Task: estimate the r²SCAN+rVV10 result for SnGe₄ in No. 74 (-1.2% equibiaxial strain in (100)).
Answer: average volume per atom 24.5 Å3/atom

Q: What does SOGGA give for LaCo2Ge2 in I4/mmm?
A: The average volume per atom is 16.4 Å3/atom.

Q: What does r²SCAN+SOC give for MoPt2-type VPt₂ in No. 71 (-2.25% equibiaxial strain in (010))?
A: The average volume per atom is 14.1 Å3/atom.
Experiment gives unstrained VPt2 (Immm) a volume of 14.39 Å³/atom (diffraction).

Q: What does r²SCAN give for MgZnIn₄O₈ in No. 216 (under uniaxial strain of -0.75% in the [111] direction)?
A: The average volume per atom is 12.7 Å3/atom.

Task: estimate the GFN1-xTB (tight binding) result for Rh in P63/mmc (+2% biaxial strain in the (0001) plane).
Answer: average volume per atom 14.6 Å3/atom
Experiment gives unstrained Rh (Fm-3m) a volume of 13.75 Å³/atom (diffraction).

Q: What does GFN1-xTB (tight binding) give for GeSi₅ in No. 44 (under uniaxial strain of +3% in the [001] direction)?
A: The average volume per atom is 22.6 Å3/atom.

Q: What does HISS give for SnSi4Ge3C2 in Imm2?
A: The average volume per atom is 17.0 Å3/atom.

Q: What does OFR2 give for Ca₂H₂O₂ClBr in No. 156?
A: The average volume per atom is 16.1 Å3/atom.

Task: estimate the AM05 result for CdO in Pm-3n.
Answer: average volume per atom 20.2 Å3/atom
When CdO (Fm-3m) is measured, the volume is 12.94 Å³/atom (diffraction).

Task: estimate the PET-MAD-S 1.6 (machine-learned potential) result for Ag2ScInBr6 in R3.
Answer: average volume per atom 29.8 Å3/atom

Q: What does vdW-DF2 give for Zr₃PtS₃Se₅ in No. 156?
A: The average volume per atom is 26.1 Å3/atom.

Q: What does N12 give for MgDyAlPb₂ in No. 156?
A: The average volume per atom is 27.6 Å3/atom.

Q: What does PET-MAD-S 1.6 (machine-learned potential) give for NaZnAs in No. 187?
A: The average volume per atom is 22.5 Å3/atom.

Q: What does LDA give for SnCdS2 in P3m1?
A: The average volume per atom is 24.4 Å3/atom.

Task: estimate the rigid-ion Morse (force field) result for Sr₂GeO₄ in No. 139 (+1.5% equibiaxial strain in (001)).
Answer: average volume per atom 13.4 Å3/atom

Q: What does LDA give for CrIr₃ in No. 221?
A: The average volume per atom is 13.3 Å3/atom.

Task: estimate the optB88-vdW result for KScSe₂ in No. 164.
Answer: average volume per atom 26.3 Å3/atom

Task: estimate the vdW-DF3-opt1 result for epsilon1-Cu₃Ge (under uniaxial strain of -0.5% in the [001] direction).
Answer: average volume per atom 12.3 Å3/atom

Task: estimate the GGA-PBEsol result for Nb₂FePtSn₂ in No. 122 (-3% equibiaxial strain in (100)).
Answer: average volume per atom 18.0 Å3/atom

Q: What does PET-OMAD-S (machine-learned potential) give for Sr₃CuAg₂As₃ in No. 155 (-2% equibiaxial strain in (101̄0))?
A: The average volume per atom is 23.0 Å3/atom.

Q: What does PET-OMAD-S (machine-learned potential) give for V₂Al₃ in No. 12 (under uniaxial strain of -1% in the [001] direction)?
A: The average volume per atom is 14.2 Å3/atom.

Q: What does rVV10 give for SrTe₂O₆ in No. 146?
A: The average volume per atom is 15.6 Å3/atom.

Q: What does GGA-PBEsol give for Cs₄AsI in No. 166 (remark: doubtful: it relaxed to a cell whose proportions differ from the given one's by over 8%)?
A: The average volume per atom is 55.7 Å3/atom.

Task: estimate the SevenNet-l3i5 (machine-learned potential) result for TiCu₂ in No. 191.
Answer: average volume per atom 13.4 Å3/atom